Computed values

rhombohedral EuMo6S8 by r2SCAN => largest atomic moment 6.64 μB, magnetisation 0.25 T, size of the spin polarisation at Fermi level 33 %, lead of parallel spins over the best other order 2 meV per magnetic atom
CrRhTeO6 (P42nm, No. 102) by r2SCAN+U => largest atomic moment 2.40 μB, magnetisation 0.00 T, lead of parallel spins over the best other order -3 meV per magnetic atom
NiMn2MoO6 (R3, No. 146) by r2SCAN+U (remark: the magnetic order is undecided) => largest atomic moment 4.09 μB, magnetisation 0.85 T, lead of parallel spins over the best other order -23.2 meV per magnetic atom
TlFe(CO3)2 (R-3c, No. 167) by r2SCAN => largest atomic moment 3.95 μB, magnetisation 0.00 T, lead of parallel spins over the best other order -29 meV per magnetic atom
Cs2PtIrO6 (P-3m1, No. 164) by r2SCAN => largest atomic moment 1.04 μB, magnetisation 0.00 T, lead of parallel spins over the best other order -18 meV per magnetic atom
BeCrF4 (C2/c, No. 15) by r2SCANh => largest atomic moment 3.06 μB, magnetisation 0.57 T, lead of parallel spins over the best other order 0.0 meV per magnetic atom
lithium iron(III) oxide (Pnnm, No. 58) by HSE06 => largest atomic moment 3.98 μB, magnetisation 0.00 T, lead of parallel spins over the best other order -183 meV per magnetic atom; vs expt.: LiFeO2 (tetragonal, I41/amd): ordered moment = 4.5 μB (for Fe, 77 K)
Rb3Mn2OsH9 (R-3m) by r2SCAN+rVV10 => largest atomic moment 3.73 μB, magnetisation 0.00 T, lead of parallel spins over the best other order -32 meV per magnetic atom
lithium nickel oxide (P21/c, No. 14) by r2SCAN+U+rVV10 => largest atomic moment 0.98 μB, magnetisation 0.00 T, lead of parallel spins over the best other order -3 meV per magnetic atom
NaMnF4 (P21/c) by r2SCAN+rVV10 (remark: the magnetic order is undecided) => largest atomic moment 3.23 μB, magnetisation 0.62 T, lead of parallel spins over the best other order 0.0 meV per magnetic atom; vs expt.: ordered moment = 3.52 μB (for Mn, at a low temperature, by neutron diffraction, on a powder)
K3FeO3 (C2/m, No. 12) by r2SCAN+rVV10 => largest atomic moment 3.50 μB, magnetisation 0.00 T, lead of parallel spins over the best other order -100 meV per magnetic atom
copper(II) iodide (P-3m1, No. 164) by r2SCAN+rVV10 => largest atomic moment 0.35 μB, magnetisation 0.13 T, size of the spin polarisation at Fermi level 92 %, lead of parallel spins over the best other order 4 meV per magnetic atom
double perovskite barium manganese tungstate by r2SCAN+U => largest atomic moment 4.24 μB, magnetisation 0.00 T, lead of parallel spins over the best other order -8 meV per magnetic atom; vs expt.: ordered moment = 4.5 μB (for Mn, give or take 0.1, at 2 K, by neutron diffraction, on a powder)
α-chromium oxyhydroxide (R3m, No. 160) by PBE => largest atomic moment 2.33 μB, magnetisation 0.00 T, lead of parallel spins over the best other order -31 meV per magnetic atom
FeB-type EuCu by r2SCAN => largest atomic moment 6.86 μB, magnetisation 1.73 T, size of the spin polarisation at Fermi level 28 %, lead of parallel spins over the best other order 20 meV per magnetic atom
La2MgIrO6 (P21/c, No. 14) by r2SCAN => largest atomic moment 0.46 μB, magnetisation 0.09 T, lead of parallel spins over the best other order 2 meV per magnetic atom; vs expt.: ordered moment = 0.6 μB (for Ir, new refinement of earlier neutron powder data)
TiMn6Ge6 (Immm) by PBE => largest atomic moment 2.08 μB, magnetisation 0.78 T, size of the spin polarisation at Fermi level 16 %, lead of parallel spins over the best other order 42 meV per magnetic atom
CuFe5S8 (C2, No. 5) by r2SCAN => largest atomic moment 3.51 μB, magnetisation 0.21 T
BaCrO2 (P4/mmm) by r2SCAN+U => largest atomic moment 2.88 μB, magnetisation 0.00 T, lead of parallel spins over the best other order -176 meV per magnetic atom
NiTiF6 (R-3, No. 148) by r2SCAN => largest atomic moment 1.73 μB, magnetisation 0.00 T, lead of parallel spins over the best other order -4 meV per magnetic atom
Cs2MnV2O6Br2 (Cmm2, No. 35) by r2SCAN+U => largest atomic moment 4.07 μB, magnetisation 0.00 T, lead of parallel spins over the best other order -21 meV per magnetic atom
NaLaNiRhO6 (Cm) by r2SCAN (remark: the magnetic order is undecided) => largest atomic moment 1.47 μB, magnetisation 0.00 T
CrTcF8 (C2/c, No. 15) by r2SCAN => largest atomic moment 1.69 μB, magnetisation 0.00 T, lead of parallel spins over the best other order -9 meV per magnetic atom
potassium ferrite (Pnma, No. 62) by r2SCAN+U => largest atomic moment 3.65 μB, magnetisation 0.00 T, lead of parallel spins over the best other order -361 meV per magnetic atom; vs expt.: KFeO2 (Pbca): ordered moment = 3.91 μB (for Fe, neutron powder diffraction)
LaGd2Fe (Pnma, No. 62) by PBE => largest atomic moment 7.06 μB, magnetisation 1.53 T, size of the spin polarisation at Fermi level 6 %
Fe2Br5F (C2/c, No. 15) by r2SCAN+U+rVV10 => largest atomic moment 3.78 μB, magnetisation 0.00 T, lead of parallel spins over the best other order -11 meV per magnetic atom
1T-niobium ditelluride by r2SCAN+rVV10 => largest atomic moment 0.27 μB, magnetisation 0.00 T, size of the spin polarisation at Fermi level 0.0 %, lead of parallel spins over the best other order -1 meV per magnetic atom
Li2CrF4 (I-4, No. 82) by r2SCAN+U => largest atomic moment 3.04 μB, magnetisation 0.54 T, lead of parallel spins over the best other order 3 meV per magnetic atom
KCrV3O5 (Pm, No. 6) by r2SCAN+U (remark: the magnetic order is undecided) => largest atomic moment 2.46 μB, magnetisation 0.00 T
NaMnAs (P4/nmm, No. 129) by PBE => largest atomic moment 3.44 μB, magnetisation 0.00 T, lead of parallel spins over the best other order -369 meV per magnetic atom; vs expt.: ordered moment = 4.01 μB (powder, for Mn, 14 K, neutron diffraction)
ScCo5 (F-43m, No. 216) by r2SCAN => largest atomic moment 1.96 μB, magnetisation 1.22 T, size of the spin polarisation at Fermi level 74 %, lead of parallel spins over the best other order 141.3 meV per magnetic atom
Ce2Mg15Ni2 (Cmmm, No. 65) by r2SCAN => largest atomic moment 0.87 μB, magnetisation 0.06 T, size of the spin polarisation at Fermi level 25 %, lead of parallel spins over the best other order -1 meV per magnetic atom